Calculated properties

Crystal; Space group; Case; Functional; Atomic volume [Å^3/atom]; measured
trigonal Ge2Sc2Te5; P-3m1; -; rVV10; 29.8; -
trigonal Mo2SSe2Te; P3m1; -; LDA; 19.8; -
orthorhombic Hf2ZrSiO8; Amm2; -; SevenNet-l3i5 (machine-learned potential); 11.2; -
cubic SrPb3; Pm-3m; -; r2SCAN; 31.4; SrPb3 (P4/mmm): volume 30.84 Å³/atom (diffraction)
orthorhombic GeSi2O6; C222; +1.2% (100) biaxial strain; MACE-MPA-0 (machine-learned potential); 15.0; -
4H-zinc sulfide; P63mc; -1.5% (0001) biaxial strain; PBE; 19.8; unstrained ZnS (4-layer polytype, P63mc): volume 19.81 Å³/atom (diffraction)
orthorhombic GeSiO4; Cmmm; -1.2% [001] uniaxial strain; rigid-ion Morse (force field); 8.8; -
monoclinic In4PAs2Sb; Pm; -0.75% (001) biaxial strain; MACE-MPA-0 (machine-learned potential); 30.1; -
cubic cuprous oxide; Pn-3m; +2% [110] uniaxial strain; LDA; 12.1; unstrained Cu2O (Pn-3m): volume 12.97 Å³/atom (diffraction)
monoclinic Ni2Cu3; C2/m; +1% (001) biaxial strain; EAM (force field); 11.7; -
trigonal SiGe; P3m1; -; MACE-MPA-0 (machine-learned potential); 21.8; -
L12 FePd3; Pm-3m; +0.8% (110) biaxial strain; MEAM (force field); 14.3; -
tetragonal Ti4CN; I-4m2; -0.5% (001) biaxial strain; rSCAN; 12.9; -
R-niobium pentoxide; -; -1% (001) biaxial strain; SevenNet-0 (machine-learned potential); 14.5; unstrained Nb2O5 (C2/m): volume 14.64 Å³/atom (diffraction)
rhombohedral MgScAlO4; R3m; -1.6% [11-20] uniaxial strain; PBE; 11.1; -
monoclinic SnGe3Si2N8; Pm; -0.5% [100] uniaxial strain; MACE-MPA-0 (machine-learned potential); 12.5; -